Computed values

1. AgTi2 in I4/mmm, +3% uniaxial strain along [110]: DFT-LDA DOS near E_F (about ±0.2 eV) 0.663 states/eV per atom, mean carrier speed at the Fermi energy 3.493 10⁵ m/s, E(ε) − E(0) 3.034 meV per atom, uniaxial stress (+ tensile, − compressive) 2.171 GPa
2. AlBiRh4Zr2 in R-3m: PET-OMAD-S (machine-learned potential) (remark: without LO-TO splitting) ω_max(Γ) 344 cm⁻¹
3. N2WZr in Pmm2: DFT-LDA E_f -1.35 eV atom⁻¹
4. TiSiO4 in Cmmm, -1.5% biaxial strain in the (010) plane: DFT (PBE) volume 9.1 Å³/atom
5. Si5Sn in Imm2: GFN1-xTB (tight binding) (remark: without LO-TO splitting) ω_max(Γ) 479 cm⁻¹
6. C2HfW in R-3m, +2% uniaxial strain along [1-100]: DFT (PBE) avg. transverse strain ε_T -0.456 %
7. Fe2Mn9Pt in P4/mmm, -1.5% uniaxial strain along [100]: DFT-LDA lattice parameter c 10.38 angstrom, ρ 10.70 g cm⁻³, mean nearest-neighbour distance 2.396 angstrom, shortest center-to-vertex distance in the Fe coordination polyhedron 2.372 angstrom, distance from iron to the furthest atom in its first coordination sphere 2.448 angstrom, avg. transverse strain ε_T 0.529 %
8. fcc Hf: DFT (PBEsol) volume 21.6 Å³/atom [expt.: Hf (P63/mmc): volume = 22.35 Å³/atom (diffraction)]
9. Al3As2Sb in P3m1: DFT (r2SCAN) (remark: doubtful: it includes the strain energy of another functional's geometry) E_f -0.48 eV atom⁻¹
10. ordered Hf0.25Ti0.75O2 in Immm, +1.2% biaxial strain in the (001) plane: DFT (PBE) volume 11.4 Å³/atom
11. TiMn2 in P63/mmc, +1% biaxial strain in the (0001) plane: DFT (PBE) volume 12.7 Å³/atom [expt.: unstrained TiMn2 (P63/mmc): volume = 13.38 Å³/atom (diffraction)]
12. ordered MoS1.75Se0.25 in Cm, +1.6% biaxial strain in the (100) plane: PET-OMAD-S+D3(BJ) (machine-learned potential) volume 17.0 Å³/atom
13. ZnCdW2O6 in R32: RPBE calculated band gap E_g 0.00 eV
14. ReRu2Si2Y in Cmmm, -1% uniaxial strain along [100]: DFT (PBE) unit-cell edge length a 5.523 angstrom, lattice parameter b 9.348 angstrom, lattice parameter c 3.792 angstrom, ρ 9.047 g cm⁻³, mean nearest-neighbour distance 2.562 angstrom, shortest center-to-vertex distance in the Re coordination polyhedron 2.489 angstrom
15. AlN4ScY2 in P-42m: SevenNet-l3i5+D3(BJ) (machine-learned potential) volume 15.0 Å³/atom
16. Cd7S6Se in R3m: Stillinger-Weber (force field) elastic tensor component C44 37.25 GPa